According to HSE12s, the (11-20) surface of Nb4AlC2As in P-6m2 (8.0 Å film) has a work function of 3.78 eV. According to DFT-HSE06, Pb_Bi in rhombohedral TaBiBa2O6 (substitution level 1/4) (remark: doubtful: a missing or small moment may come from starting with too little spin, or none) has a calculated widest gap near the Fermi level of 2.136 eV, a calculated gap between filled and empty levels of 0.000 eV, a net spin moment of the cell of 0.000 μB and a largest spin moment on one atom of 0.000 μB. Measurements on TaBiBa2O6 (R-3) find a band gap of 3.2 eV (film, 40 nm, optical absorption). At the BEEF-vdW level, Ag_Ni in Ga2NiBa in Cmcm (substitution level 1/8) shows a density of states within about 0.4 eV of the Fermi level of 0.570 states/eV per atom. At the DFT-r2SCAN level, a (11-20)-oriented surface of Pb3MgS2Se2 in R3m (10.3 Å thick film) shows an electron affinity of 3.75 eV. At the DFT-r2SCAN level, a (11-20)-oriented surface of AlInSb2 in R3m (9.0 Å thick film) shows an electron affinity of 3.90 eV. According to rVV10, a sheet of VSiTe in P4/nmm (1 layer) has a calculated band gap of 0.00 eV. At the DFT-PBEsol level, a (110)-oriented surface of Al2GeSe in I-42d (4.1 Å thick film) shows an ionization potential of 5.23 eV. According to r²SCAN+SOC, Ga substituting for Ge in Y2Rh3Ge in R-3m (1 in 4) has a density of states within about 0.4 eV of the Fermi level of 0.514 states/eV per atom. At the DFT-HSE06 level, the (110) surface of Ta5Pd in P4/mmm (4.6 Å film) shows a calculated band gap of 0.00 eV. According to vdW-DF-C09, Cu3NiPt2 in C2/m has a density of states within about 0.2 eV of the Fermi level of 0.606 states/eV per atom. At the DFT-PBEsol level, a (11-20)-oriented surface of TlLuPo2 in R-3m (4.4 Å thick film) shows an ionization potential of 5.16 eV. At the PET-OMAD-S (machine-learned potential) level, Ir2TaZr in P4/mmm shows a lowest optical phonon at the zone centre (negative if imaginary) of 89.85 cm⁻¹. According to DFT-r2SCAN, Mn_Cu in SnCuAg2 in P4/mmm (substitution level 1/8) has a density of states within about 0.4 eV of the Fermi level of 0.287 states/eV per atom, a spin polarisation near the Fermi level of -3.53 %, a net spin moment of the cell of 4.512 μB and a largest spin moment on one atom of 4.117 μB. According to HSE03, a (100)-oriented surface of SnCu5 in Cmmm (3.8 Å thick film) has a calculated band gap of 0.00 eV. In experiments on bulk SnCu5 (phase not stated), the band gap is 0 eV (metallic, no gap). At the PET-OMat-S (machine-learned potential) level, CaRhGa3 in I4mm (remark: without LO-TO splitting) shows a top optical phonon of 223 cm⁻¹. According to optB88-vdW, a neutral Se vacancy (next to 1 Pt and 2 Sn) in a sheet of TiSn2Pt2Se10 (30-atom cell) has a work function of 5.24 eV. According to DFT-PBEsol, a (110)-oriented surface of Al3NiCoRh in P4mm (6.2 Å thick film) has a work function of 4.89 eV. According to B1WC, neutral V_Sb (next to 1 Al and 3 Ga) in Al2Ga4P3Sb3 in Pm (calculated in a cell of 24 atoms) (remark: doubtful) has a net spin moment of the cell of 0.001 μB and a largest spin moment on one atom of 0.001 μB. According to r²SCAN+SOC, a (11-20)-oriented surface of TlPrTe2 in R-3m (4.5 Å thick film) has an ionization potential of 4.99 eV. According to DFT (LDA), a (0001) film of Ti6Al2O (about 9 Å thick (on the ordered crystal's own axes), with Hf for the outermost Ti) has a work function of 4.55 eV. According to DFT-HSE06, AlGa7SiAs7 in P1 (widely separated impurity pair) (remark: doubtful: it includes the strain energy of another functional's geometry) has an interaction energy of the pair (negative for attraction) of 0.091 eV. At the DFT-PBEsol level, a (001)-oriented surface of SnNb in Cmcm (11.1 Å thick film) shows a work function of 3.82 eV. According to DFT-HSE06, Fr2MgSe2 in Ibam has a density of 5.319 g/cm³, a mean distance to the nearest neighbour of 3.057 Å, a lattice constant a of 7.787 Å, a lattice constant b of 14.70 Å, a lattice constant c of 6.856 Å and a mean distance from Se to its 2 nearest neighbours of 2.608 Å. According to r²SCAN+D3(BJ), Cl_O in Rb2Cs2OBr2 in I4/mmm (substitution level 1/5) has a calculated widest gap near the Fermi level of 1.314 eV and a calculated gap between filled and empty levels of 0.000 eV.